Y5Pb3 (P6_3/mcm), +2% equibiaxial strain in (10-10) | PET-OMAD-S (machine-learned potential) | mean atomic volume: 29.2 Å^3/atom
rutile-type MnF2, (001) biaxial strain, ε∥ = +3.6%, ε⊥ = 0 | PBEsol (remark: not the ground state) | net magnetic moment μ: 1.67 Bohr magnetons per atom
cubic BaZrO3 (Pm-3m) | PBE | calculated band gap: 3.17 eV; vs experimental value: band gap 5.0 eV (perovskite, powder, optical spectroscopy)
NbW2MoSe8 (Imm2) | PBE+D3(BJ) (remark: doubtful) | DOS within ~0.4 eV of EF: 0.283 states/eV per atom
InAlP2 (P3m1), P3m1 atomic arrangement with 17% mixed pairs | MS2 | mean atomic volume: 23.0 Å^3/atom
wurtzite AlSb | PBEsol | GH: 28.38 GPa | E_Hill: 72.44 GPa | elastic stiffness c11: 95.81 GPa | elastic stiffness c12: 37.24 GPa | elastic stiffness c13: 27.15 GPa; vs experimental value: AlSb (F-43m): Young's modulus 83 GPa (polycrystal, 298 K); AlSb (zincblende, F-43m): shear modulus 31.1 GPa (isotropic polycrystal average)
GeSiO4 (I-4), +0.75% equibiaxial strain in (001) | r2SCAN | mean atomic volume: 15.5 Å^3/atom
W2Nb3 (Fmmm), -1% biaxial strain in the (001) plane | PBEsol | mean atomic volume: 16.5 Å^3/atom
SrCuOTe (Cmcm) | HSE06 | calculated band gap: 0.00 eV
Ca2Zn2S3Se (P3m1) | PBE | B0: 46 GPa
PtSn4 (P4/nbm) | MACE-MPA-0 (machine-learned potential) | mean atomic volume: 24.7 Å^3/atom; vs experimental value: PtSn4 (Ccce): volume 23.39 Å³/atom (diffraction)
Na5Cl4Br (R-3m), -0.75% equibiaxial strain in (0001) | PBEsol (remark: without LO-TO splitting) | ω_max(Γ): 246 cm^-1